Simulation summary

HSE06 run on SrAg2Te2 (P-3m1) finished: calculated energy gap = 1.72 eV
GGA-PBEsol run on Ca2VN3 (C2/c) finished: formation enthalpy = -1.13 eV atom⁻¹
SOGGA run on Ba5SrZrO8 (Immm) finished: calculated energy gap = 2.67 eV
PET-OMat-S (machine-learned potential) run on CoPdSi2 (Pmc21) finished: minimum optical phonon frequency ω_min at the Γ point (imaginary modes negative) = 113.9 cm-1
GGA-PBEsol run on Co2TaAl3 (Cmmm) finished: V/N = 13.3 Å³ per atom
MACE-MPA-0 (machine-learned potential) run on Ba2ScAuO6 (Fm-3m) finished: formation enthalpy = -2.18 eV atom⁻¹
GGA-PBEsol run on B4PAsSb2 (I-42m) finished: conduction-band effective mass = 0.30 m₀
HISS run on Fe3Co4Ge2 (P-3m1) finished: calculated energy gap = 0.00 eV
r²SCAN+D3(BJ) run on aluminum trichloride (R-3), under 3 GPa finished: V/N = 20.0 Å³ per atom; vs observed: AlCl3 (C2/m) at ambient pressure: volume = 22.09 Å³/atom (diffraction)
GGA-PBEsol run on YGa (Cmcm) finished: N(E) within ~0.2 eV of E_F = 0.852 states/eV per atom, Fermi velocity averaged over the Fermi surface = 2.835 10⁵ m/s, intraband plasma frequency ω_p (isotropic average) = 3.276 eV, ⟨ρλ⟩ (orientational average) = 15.33 10⁻¹⁶ Ω m²
r²SCAN run on ordered AgScS1.5Se0.5 (C2), (001) in-plane biaxial strain of +2% finished: V/N = 25.2 Å³ per atom
PBEsol+DMFT run on Ti6As (P-31m) finished: largest long-lived d-shell local moment in the paramagnetic state = 0.099 Bohr magnetons, maximum instantaneous local moment of a d shell = 1.672 Bohr magnetons, m*/m_band = 1.264
r²SCAN run on Na2HOCl (P2_1/m) finished: ε_s = 6.2
MVS run on KLiMgSe2 (I-4m2) finished: hole effective mass (harmonic mean over directions) = 0.996 m₀
GGA-PBEsol run on HfTaGa (P4/nmm) finished: N(E) within ~0.2 eV of E_F = 0.740 states/eV per atom, intraband plasma frequency ω_p (isotropic average) = 4.736 eV, Drude ħω_p (ab-plane component) = 5.251 eV, ħω_p,c = 3.486 eV, ⟨ρλ⟩ (orientational average) = 11.02 10⁻¹⁶ Ω m², (ρλ)_ab = 9.113 10⁻¹⁶ Ω m²
LDA (VWN) run on YNb2Ru3 (P4/mmm) finished: N(E) within ~0.4 eV of E_F = 0.844 states/eV per atom
GGA-PBEsol run on rock-salt titanium(IV) carbide (Fm-3m), +1% uniaxial deformation along [110] finished: minimum optical phonon frequency ω_min at the Γ point (imaginary modes negative) = 524.6 cm-1
GGA-PBEsol run on MgPb2Zn2S5 (R3m) finished: calculated density = 6.125 g/cc, ⟨d_NN⟩ = 2.636 Å, unit-cell edge length a = 3.787 Å, c-axis lattice parameter = 47.79 Å, average Zn-site bond length (6 nearest neighbors) = 2.561 Å
r²SCAN run on Pb3Sn2S3Se2 (R3m), under 2 GPa (remark: without LO-TO splitting) finished: maximum zone-center phonon frequency (no LO-TO splitting) = 237 cm-1
SG4 run on AlB4P3As2 (R3m), under 1.5 GPa finished: V/N = 13.6 Å³ per atom
SevenNet-0 (machine-learned potential) run on PdPt5Sn2 (I4/mmm) finished: speed of sound (shear waves, polycrystal) = 1.314 km/s, Debye characteristic temperature from elastic data = 173.7 K
GGA-PBEsol run on Pd4Au (Immm), (010) in-plane biaxial strain of +1.5% finished: minimum optical phonon frequency ω_min at the Γ point (imaginary modes negative) = 70.71 cm-1
GGA-PBEsol run on ordered Rb0.5K1.5Se (P-4m2) finished: elastic tensor component C13 = 10.48 GPa, elastic tensor component C33 = 29.52 GPa, elastic tensor component C44 = 7.09 GPa, VRH Poisson's ratio = 0.294, polycrystalline longitudinal sound velocity = 3.250 km/s, speed of sound (shear waves, polycrystal) = 1.755 km/s
GGA-PBEsol run on CaYCuS3 (C2/m) finished: minimum optical phonon frequency ω_min at the Γ point (imaginary modes negative) = 39.32 cm-1
r²SCAN run on InGa2PSb2 (P3m1), in the unit cell of InGa2PAs2 finished: ⟨d_NN⟩ = 2.426 Å, average Sb-site bond length (4 nearest neighbors) = 2.564 Å
rigid-ion Morse (force field) run on BaCu2O2 (I4_1/amd), under +1.5% shear between [100] and [001] (remark: doubtful: it relaxed to a cell whose proportions differ from the given one's by over 8%) finished: minimum optical phonon frequency ω_min at the Γ point (imaginary modes negative) = -38.61 cm-1
SOGGA run on Hf2AlSi2 (C2/m) finished: V/N = 16.3 Å³ per atom
HSE06+D3(BJ) run on ZrSn2S4Se2 (P3m1), +3% uniaxial deformation along [11-20] finished: minimum optical phonon frequency ω_min at the Γ point (imaginary modes negative) = 26.58 cm-1
SOGGA run on MgScTiCSn (Pmmm), +1.5% uniaxial deformation along [010] finished: N(E) within ~0.2 eV of E_F = 0.585 states/eV per atom, energy difference ΔE with respect to the unstrained lattice = 2.074 meV atom⁻¹, σ (uniaxial, tension positive) = 2.698 GPa
GGA-PBEsol run on Rh8PdPt (P4/m) finished: bulk modulus K = 285 GPa
evGW0@r²SCAN run on ordered Cs2Sr2As0.5P0.5Bi (I4mm) finished: calculated energy gap = 1.90 eV
r²SCAN run on Ba2La4S5O3 (Cm) finished: hole effective mass (harmonic mean over directions) = 1.517 m₀, maximum phonon frequency at Γ (simulation cell) = 408.4 cm-1